Computed values

PET-OMat-S (machine-learned potential) gives tetragonal W7Nb (space group No. 115) an atomic volume of 17 Å^3/atom.

PBE+D3(BJ) predicts that trigonal HfSSe (space group No. 156) (+1.5% biaxial strain in the (0001) plane) has an atomic volume of 23 Å^3/atom.

PBE predicts that tetragonal PbTiO3 (space group No. 99) (remark: doubtful: it relaxed to a cell whose proportions differ from the given one's by over 8%) has an atomic volume of 14 Å^3/atom. Experimentally, it has a volume of 12.66 Å³/atom (90 K, diffraction).

PBEsol predicts that beta-NaS has an atomic volume of 22 Å^3/atom. Experimentally, NaS (R-3m) has a volume of 26.23 Å³/atom (diffraction).

LDA predicts that beta-GaS has an atomic volume of 21 Å^3/atom. In the lab, it shows a volume of 21.57 Å³/atom (diffraction).

SevenNet-l3i5 (machine-learned potential) gives orthorhombic CoNiCu (space group No. 44) (-1.5% biaxial strain in the (100) plane) an atomic volume of 11 Å^3/atom.

PBEsol gives hexagonal Na2SeO (space group No. 186) an atomic volume of 19 Å^3/atom.

PBE predicts that trigonal CuNiSe2 (space group No. 156) has an atomic volume of 20 Å^3/atom.

PBEsol gives orthorhombic In3AlP2As2 (space group No. 42) (Amm2 order with 50% unlike pairs) an atomic volume of 25 Å^3/atom.

PBEsol predicts that PbCl2-type YbH2 (+1% uniaxial strain along [100]) has an atomic volume of 11 Å^3/atom. In the lab, unstrained YbH2 (Pnma) shows a volume of 11.78 Å³/atom (diffraction).

PBE gives tetragonal Ca2ZnN2 (space group No. 139) (+2.4% biaxial strain in the (001) plane) an atomic volume of 17 Å^3/atom. In experiments on unstrained Ca2ZnN2 (I4/mmm), the volume is 16.26 Å³/atom (diffraction).

PET-MAD-S 1.6+D3(BJ) (machine-learned potential) predicts that hexagonal CsRbMg2Br6 (space group No. 187) has an atomic volume of 31 Å^3/atom.

PET-MAD-S 1.6 (machine-learned potential) gives monoclinic LaZr3Si4 (space group No. 6) (-2.25% biaxial strain in the (001) plane) an atomic volume of 19 Å^3/atom.

PBE predicts that monoclinic Ta3NbTi2C6 (space group No. 5) (at 10 GPa) has an atomic volume of 11 Å^3/atom.

MACE-MPA-0 (machine-learned potential) predicts that cubic CsTlF3 (space group No. 225) has an atomic volume of 24 Å^3/atom.

SevenNet-l3i5 (machine-learned potential) predicts that Cs2FeGaS4 (space group C2) (-3% biaxial strain in the (001) plane) has an atomic volume of 31 Å^3/atom.

r²SCAN+rVV10 gives NbCo2Ru (space group P4/mmm) an atomic volume of 13 Å^3/atom.

PBE predicts that tetragonal ordered Al0.5Ga0.5Bi (space group No. 123) has an atomic volume of 26 Å^3/atom.

MACE-MPA-0+D3(BJ) (machine-learned potential) predicts that monoclinic ordered Hf0.25Ti0.75O2 (space group No. 8) (-1.5% biaxial strain in the (100) plane) has an atomic volume of 13 Å^3/atom.

PBE gives orthorhombic PtCoGeSi (space group No. 26) an atomic volume of 14 Å^3/atom.

PET-MAD-S 1.6 (machine-learned potential) predicts that orthorhombic In2GaTe2Se (space group No. 71) (+1.5% uniaxial strain along [010]) has an atomic volume of 27 Å^3/atom.

LDA predicts that orthorhombic ordered NiGe0.25Si0.75 (space group No. 38) has an atomic volume of 11 Å^3/atom.

MACE-MPA-0 (machine-learned potential) predicts that hexagonal Sc2LuAlO6 (space group No. 187) has an atomic volume of 12 Å^3/atom.

LDA gives trigonal GeSb4Te7 (-1% uniaxial strain along [0001]) an atomic volume of 30 Å^3/atom.